[CHGNet 0.3.0+D3(BJ) (machine-learned potential)] half-Heusler SnAuSc, +3% uniaxial strain along [001], other dimensions held: min. optical phonon freq. at Γ (imag. as negative) = 80.75 cm-1
[SevenNet-0+D3(BJ) (machine-learned potential)] Th2N2Se (I4/mmm, tetragonal): min. optical phonon freq. at Γ (imag. as negative) = 55.40 cm-1
[PBEsol] rutile GeO2, +1.2% biaxial strain in the (001) plane: min. optical phonon freq. at Γ (imag. as negative) = 154.0 cm-1, mean electronic dielectric constant ε_∞ = 4.451, long-wavelength index of refraction (isotropic average) = 2.110; vs lab value: unstrained GeO2 (P42/mnm): electronic permittivity 4.1 (in the basal plane); unstrained GeO2 (tetragonal, rutile, P42/mnm): refractive index 2.05
[PET-MAD-S 1.6 (machine-learned potential)] Al2CuAg (P-6m2, hexagonal), -1.5% biaxial strain in the (0001) plane, other dimensions held: min. optical phonon freq. at Γ (imag. as negative) = 69.01 cm-1
[SevenNet-l3i5 (machine-learned potential)] NbAs (I4_1md, tetragonal), +3.6% uniaxial strain along [001]: min. optical phonon freq. at Γ (imag. as negative) = 125.3 cm-1
[PBE] SnZnO3 (R3c, rhombohedral), +2% biaxial strain in the (0001) plane: min. optical phonon freq. at Γ (imag. as negative) = 95.99 cm-1
[PET-MAD-S 1.6 (machine-learned potential)] Hg6S5Se (P3m1): min. optical phonon freq. at Γ (imag. as negative) = 14.89 cm-1
[PBE] CuPt-ordered InP0.5As0.5, +1% biaxial strain in the (0001) plane: min. optical phonon freq. at Γ (imag. as negative) = 46.23 cm-1
[PBEsol] CdCl2, two-dimensional structure: min. optical phonon freq. at Γ (imag. as negative) = 125.7 cm-1
[EAM (force field)] AgAuCu2 (Pmm2, orthorhombic): min. optical phonon freq. at Γ (imag. as negative) = 62.63 cm-1
[PW91] InTi (P4/mmm, tetragonal): min. optical phonon freq. at Γ (imag. as negative) = 160.7 cm-1
[PBE] FeLiN (P6_3mc, hexagonal): min. optical phonon freq. at Γ (imag. as negative) = 61.79 cm-1
[PBEsol] WTi (Cmmm, orthorhombic), +3% uniaxial strain along [010]: min. optical phonon freq. at Γ (imag. as negative) = 152.9 cm-1
[PET-OMat-S (machine-learned potential)] Co2PdIrGe4 (Pm, monoclinic): min. optical phonon freq. at Γ (imag. as negative) = 80.54 cm-1
[PBEsol] B3NP2 (Imm2), +3% biaxial strain in the (100) plane: min. optical phonon freq. at Γ (imag. as negative) = 291.6 cm-1
[PBEsol] GaIn2SbAs2 (Imm2, orthorhombic): min. optical phonon freq. at Γ (imag. as negative) = 48.36 cm-1